VSeTe, sheet, +1% uniaxial strain along a shortest lattice vector
functional: r2SCAN+rVV10
net magnetic moment μ: 0.3 μB/atom

V3Mn3Ga2N2 (P-4m2), (110) biaxial strain, ε = -0.5%
functional: PBE
net magnetic moment μ: 0.4 μB/atom

TiCo3O6 (R3)
functional: PBE
net magnetic moment μ: 0.3 μB/atom

K6MnCl8 (Fm-3m)
functional: r²SCAN
net magnetic moment μ: 0.3 μB/atom

infinite-layer CaCoO2 (P4/mmm)
functional: r²SCAN
net magnetic moment μ: 0.5 μB/atom

RhCo (R-3m)
functional: PW91
net magnetic moment μ: 1.1 μB/atom

NbNiSi (Pnma)
functional: PBE
net magnetic moment μ: 0.0 μB/atom

SbFeO3 (R3c)
functional: PBEsol
remark: not the ground state; doubtful
net magnetic moment μ: 1.0 μB/atom

CaMn2As2 (P-3m1), (0001) biaxial strain, ε = +2%
functional: PBE
net magnetic moment μ: 0.0 μB/atom

CuVAsO6 (Cc)
functional: HSE06
net magnetic moment μ: 0.1 μB/atom

CoPt2Ni (Pmmm)
functional: optB88-vdW
net magnetic moment μ: 0.8 μB/atom

Li2CdMn3O8 (R-3m), (11-20) biaxial strain, ε = +3%
functional: r²SCAN
net magnetic moment μ: 0.6 μB/atom

CoFe (Cmmm)
functional: r²SCAN
net magnetic moment μ: 2.3 μB/atom
experimental value: CoFe (Pm-3m): saturation moment per atom 2.42 μB (ordered alloy)

Co2RhNiP2 (P-62m)
functional: r²SCAN
net magnetic moment μ: 0.3 μB/atom

VNbSe4 (P21/c), spins antiparallel between neighbouring (001) planes
functional: PBEsol
net magnetic moment μ: 0.0 μB/atom

CrNbCSi (R3m)
functional: PBEsol
net magnetic moment μ: 0.1 μB/atom

SbFeO2F2 (C2/c), (100) biaxial strain, ε = -1%
functional: PBEsol
net magnetic moment μ: 0.0 μB/atom

Fe3AsO7 (R3m)
functional: r²SCAN
net magnetic moment μ: 0.0 μB/atom

CoPt (Pm-3m)
functional: PBEsol
net magnetic moment μ: 1.1 μB/atom
experimental value: CoPt (P4/mmm): net moment 1.2 μB/atom

Mg3MnZn2O6 (P3m1), P3m1 order with 12% unlike pairs
functional: PBE
net magnetic moment μ: 0.4 μB/atom

K3Re2OBr10 (I4/mmm)
functional: PBEsol
net magnetic moment μ: 0.2 μB/atom

KCu3MnS4 (P-43m)
functional: PBEsol
net magnetic moment μ: 0.3 μB/atom

VSnS4 (P3m1), (0001) biaxial strain, ε = -0.75%
functional: PBEsol
net magnetic moment μ: 0.2 μB/atom

MnZnS2 (Cm)
functional: HSE06
net magnetic moment μ: 0.0 μB/atom

MgMn4S6 (R-3)
functional: WC
net magnetic moment μ: 0.0 μB/atom

Li2CoOF2 (P4/nmm)
functional: r²SCAN
net magnetic moment μ: 0.0 μB/atom

ReFeCoNi (Pmmm)
functional: WC
remark: not the ground state
net magnetic moment μ: 0.3 μB/atom

MnCoSb2As2 (Pm), under an applied pressure of 16 GPa
functional: PBE
net magnetic moment μ: 0.1 μB/atom

NbMoO5 (Amm2)
functional: PBE
remark: doubtful
net magnetic moment μ: 0.1 μB/atom

Na2NiInF7 (Imma)
functional: PBE+U
net magnetic moment μ: 0.0 μB/atom
experimental value: saturation moment per atom 0.00245 μB (spontaneous moment, extrapolated to 0 K, magnetisation)

Fe3Co (Cmmm)
functional: TPSS
net magnetic moment μ: 2.2 μB/atom
experimental value: Fe3Co (phase not stated): saturation moment per atom 2.5 μB (approximate peak value of Fe-Co alloys near this composition)

CoAg (P-6m2)
functional: PBE
net magnetic moment μ: 0.9 μB/atom